{"formula": "ordered Mg1.5Hg0.5MnS3", "sg": "No. 156", "xc": "PBEsol", "remark": "not the ground state", "atomic volume [Å³ per atom]": 22.5}
{"formula": "Mo2IrSi3", "sg": "P4/mmm", "case": "+3% biaxial strain in the (110) plane", "xc": "r2SCAN", "atomic volume [Å³ per atom]": 13.9}
{"formula": "iridium ruthenium oxide (IrRuO4)", "sg": "No. 113", "case": "2:2 superlattice", "xc": "PBEsol", "density of electronic states g(E) within roughly 0.4 eV on either side of the Fermi level [states/eV per atom]": 0.481, "Hill-averaged shear modulus GH [GPa]": 102.5, "VRH-averaged elastic modulus E [GPa]": 275.5, "Poisson's ratio (Voigt–Reuss–Hill average)": 0.343}
{"formula": "cesium strontium bismuth arsenide (Cs2Sr2BiAs)", "sg": "No. 99", "xc": "PBEsol+D3(BJ)", "atomic volume [Å³ per atom]": 41.4}
{"formula": "ZrSn2S4Se2", "sg": "No. 156", "case": "at 3 gigapascals", "xc": "HSE06+D3(BJ)", "remark": "without LO-TO splitting", "highest phonon wavenumber at q = 0 (without LO–TO splitting) [cm⁻¹]": 377}
{"formula": "KLaCs2I6", "sg": "R3", "xc": "PBEsol", "atomic volume [Å³ per atom]": 51.2}
{"formula": "In4NAs2Sb", "sg": "No. 82", "xc": "PBEsol", "remark": "without LO-TO splitting", "highest phonon wavenumber at q = 0 (without LO–TO splitting) [cm⁻¹]": 455}
{"formula": "GeSiC2", "sg": "R3m", "case": "+1.2% shear strain between [1-100] and [0001]", "xc": "r2SCAN", "mean nearest-neighbour distance [Å]": 1.773, "smallest first-neighbour distance of silicon [Å]": 1.926, "maximum first-shell bond length around silicon [Å]": 1.933}
{"formula": "HfFeGa5", "sg": "P4/mmm", "case": "-1.2% uniaxial strain along [100]", "xc": "r2SCAN", "remark": "without LO-TO splitting", "highest phonon wavenumber at q = 0 (without LO–TO splitting) [cm⁻¹]": 313}
{"formula": "rubidium technetium fluoride (RbTcF6)", "sg": "No. 225", "case": "+3% biaxial strain in (110), no Poisson relaxation", "xc": "PBEsol", "strain-induced change in total energy [meV/atom]": 3.583, "average in-plane stress (tensile positive) [GPa]": 0.651}
{"formula": "YZn2Al2", "sg": "I4/mmm", "xc": "PBEsol", "remark": "without LO-TO splitting", "highest phonon wavenumber at q = 0 (without LO–TO splitting) [cm⁻¹]": 305}
{"formula": "tungsten germanide (WGe2)", "sg": "No. 139", "xc": "SevenNet-0 (machine-learned potential)", "remark": "without LO-TO splitting", "highest phonon wavenumber at q = 0 (without LO–TO splitting) [cm⁻¹]": 196}
{"formula": "gamma-Sr2GeSe4", "xc": "HSE06", "computed Eg^dir [eV]": 2.780, "expt.": "band gap = 2.0 eV (optical)"}
{"formula": "BaFeCoP2", "sg": "I-4m2", "xc": "PBEsol", "bulk modulus [GPa]": 102}
{"formula": "Mg-Y-Au-Ga compound MgYAu2Ga2", "sg": "No. 164", "xc": "r²SCAN+rVV10", "enthalpy of formation [eV per atom]": -0.68}
{"formula": "Cd2AsI", "sg": "I-42d", "case": "at 1 GPa", "xc": "HSE06", "computed Eg^dir [eV]": 1.515}
{"formula": "Nb-Pd compound NbPd2", "sg": "No. 71", "case": "-3% biaxial strain in (100), no Poisson relaxation", "xc": "OFR2", "density of electronic states g(E) within roughly 0.2 eV on either side of the Fermi level [states/eV per atom]": 0.575, "mean Fermi speed [10⁵ m/s]": 5.598, "strain-induced change in total energy [meV/atom]": 50.19, "average in-plane stress (tensile positive) [GPa]": -18.56}
{"formula": "KGaSnSeS3", "sg": "P1", "xc": "HLE17", "electron band mass [m_e]": 0.81}
{"formula": "ordered CuBr0.5I0.5", "sg": "No. 101", "xc": "MS2", "computed Eg^dir [eV]": 2.159}
{"formula": "zirconium nickel silicide (Zr2NiSi2)", "sg": "No. 127", "xc": "LDA", "remark": "doubtful: it includes the strain energy of another functional's geometry", "enthalpy of formation [eV per atom]": -0.87}
{"formula": "B3As2Sb", "sg": "No. 156", "xc": "PET-OMAD-S (machine-learned potential)", "remark": "without LO-TO splitting", "highest phonon wavenumber at q = 0 (without LO–TO splitting) [cm⁻¹]": 679}
{"formula": "ordered Mg0.25Cd0.75As2", "sg": "No. 21", "xc": "PBEsol", "atomic volume [Å³ per atom]": 24.4}
{"formula": "ZrS3", "sg": "P21/m", "case": "+2% uniaxial strain along [100]", "xc": "HSE06+D3", "atomic volume [Å³ per atom]": 21.4}
{"formula": "Fr2NaGaCl5F", "sg": "No. 107", "case": "+5.4% [110]/[001] shear strain", "xc": "HSE06", "computed Eg [eV]": 4.41}